## PrCuSi [P63/mmc], (10-12) surface
DFT (r2SCAN) results
work function: 3.49 eV

## (11-22)-oriented Ga<sub>4</sub>Nb<sub>5</sub> surface [P6<sub>3</sub>/mcm, no. 193]
DFT (r2SCAN) results
work function: 4.37 eV

## (102)-oriented GaSeZr surface [Pnma, no. 62]
r2SCAN+rVV10 results
work function: 3.93 eV

## RaPt [P63/mmc], (10-10) surface
DFT (r2SCAN) results
work function: 1.87 eV

## (110)-oriented half-Heusler NiSnTh surface, no spin
r2SCAN+rVV10 results
work function: 3.53 eV

## rammelsbergite (nickel diarsenide), (101) surface, no spin
r2SCAN+rVV10 results
work function: 5.13 eV

## (10-12)-oriented InLaPt<sub>2</sub> surface [P6<sub>3</sub>/mmc, no. 194]
DFT (r2SCAN) results
work function: 3.61 eV

## D022 TaAl3 [I4/mmm], (110) surface
r2SCAN+rVV10 results
work function: 4.09 eV
experimental value: TaAl3 (phase not stated): work function 3 eV (1500 K, approximate)

## (110)-oriented CrMn surface [Pm-3m, no. 221]
r2SCAN+rVV10 results
work function: 4.73 eV

## (0001)-oriented GeLaPd surface [P6<sub>3</sub>/mmc, no. 194]
DFT (r2SCAN) results
work function: 1.82 eV

## (110)-oriented iridium diboride surface [Pmmn, no. 59]
r2SCAN+rVV10 results
work function: 4.72 eV

## (110)-oriented PtRhY<sub>2</sub> surface [Fm-3m, no. 225]
DFT (r2SCAN) results
work function: 3.37 eV

## (110)-oriented L21 Au<sub>2</sub>InLa surface
DFT-PBE results
work function: 3.58 eV

## (10-12)-oriented BaBiCu surface [P6<sub>3</sub>/mmc, no. 194]
r2SCAN+rVV10 results
work function: 3.21 eV

## (001)-oriented CaNb<sub>4</sub> surface [P4/nmm, no. 129]
DFT-PBE results
work function: 2.66 eV

## (0001)-oriented Bi<sub>2</sub>Pb<sub>2</sub>Te<sub>5</sub> surface [P-3m1, no. 164]
DFT (r2SCAN) results
work function: 5.64 eV

## (110)-oriented Ca<sub>2</sub>PdTl surface [Fm-3m, no. 225]
DFT (r2SCAN) results
work function: 3.13 eV

## (112)-oriented Al<sub>4</sub>Sr surface [I4/mmm, no. 139]
r2SCAN+rVV10 results
work function: 3.86 eV
experimental value: Al4Sr (body-centred tetragonal, I4/mmm): work function 3.05 eV (film, (001) face, UPS secondary electron cutoff)

## (0001)-oriented C<sub>6</sub>Hf<sub>9</sub>Pb<sub>4</sub> surface [R-3m, no. 166]
r2SCAN+rVV10 results
work function: 4.72 eV

## B2 PdCu [Pm-3m], (110) surface
DFT (r2SCAN) results
work function: 5.03 eV

## (001)-oriented CsPd<sub>4</sub>Sb<sub>4</sub> surface [P2/m, no. 10]
r2SCAN+rVV10 results
work function: 2.60 eV

## (011)-oriented AgHg surface [Pmma, no. 51]
DFT (r2SCAN) results
work function: 4.24 eV

## BaPd2Ge2 [I4/mmm], (101) surface
DFT (r2SCAN) results
work function: 4.12 eV

## BaPdAl [P4/nmm], (001) surface
r2SCAN+rVV10 results
work function: 2.16 eV